Calculated properties

With DFT-LDA, we obtain for Ag4GeCS6 (space group Cm) (remark: doubtful) a directionally averaged hole effective mass (harmonic mean) of 0.655 m_e. Experimentally, bulk Si3N4 (Fd-3m) has a band gap of 4.85 eV (powder, soft X-ray emission and absorption). With HSE06 hybrid DFT, we obtain for the (0001) surface of β-Si3N4 (space group P63/m) (5.8 Å film) a computed minimum direct energy gap of 3.678 eV. With vdW-DF-C09, we obtain for a free-standing 2D crystal of InSbSeTe2 (space group R3m) (2 layers) a cleaving energy of 0.46 J/m2. With revTPSS, we obtain for substitutional Sb on the Sn site (next to 4 S and 2 Te) in S3Sn2Te (space group Ima2) (1 in 8) (remark: doubtful: it includes the strain energy of another functional's geometry) an energy of substitution of 0.75 eV. Calculations on a free-standing 2D crystal of BiSbSeTe2 (space group C2/m) (1 layer) with r²SCAN+D3(BJ)-ATM (remark: doubtful: it includes the strain energy of another functional's geometry) yield a ΔHf of -0.22 eV/atom. Calculations on B4NbZr (space group Immm) with DFT (PBEsol) yield a volume of 9.5 Å³ per atom. When bulk CuSbS2 (Pnma) is measured, the band gap is 1.5 eV (approximate). With DFT (PBE), we obtain for the (010) surface of chalcostibite CuSbS2 (space group Pnma) (9.6 Å film) a computed band gap Eg of 0.72 eV. Calculations on a neutral Co-on-Fe antisite in CoFe (space group P2_1/m) (32-atom cell, Fe-rich) with r2SCAN meta-GGA yield an energy of formation of 0.33 eV. With DFT (PBEsol), we obtain for the (10-10) facet of NiAs-type CrSb (13.7 Å film) an electron work function of 4.83 eV. With r2SCAN meta-GGA, we obtain for a neutral Sn-on-Ge antisite (site 5 of 6) in Ge3Sn (space group P3m1) (32-atom cell, Ge-rich) an energy of formation of -0.34 eV. Calculations on substitutional Ca on the Sr site in strontiofluorite (F2Sr) (1 in 8) with DFT-LDA (remark: doubtful: it includes the strain energy of another functional's geometry) yield an energy of substitution of 0.09 eV. With HSE06@PBE, we obtain for the (001) facet of rock salt PbSe (space group Fm-3m) (15.5 Å film) an ionization potential of 4.75 eV.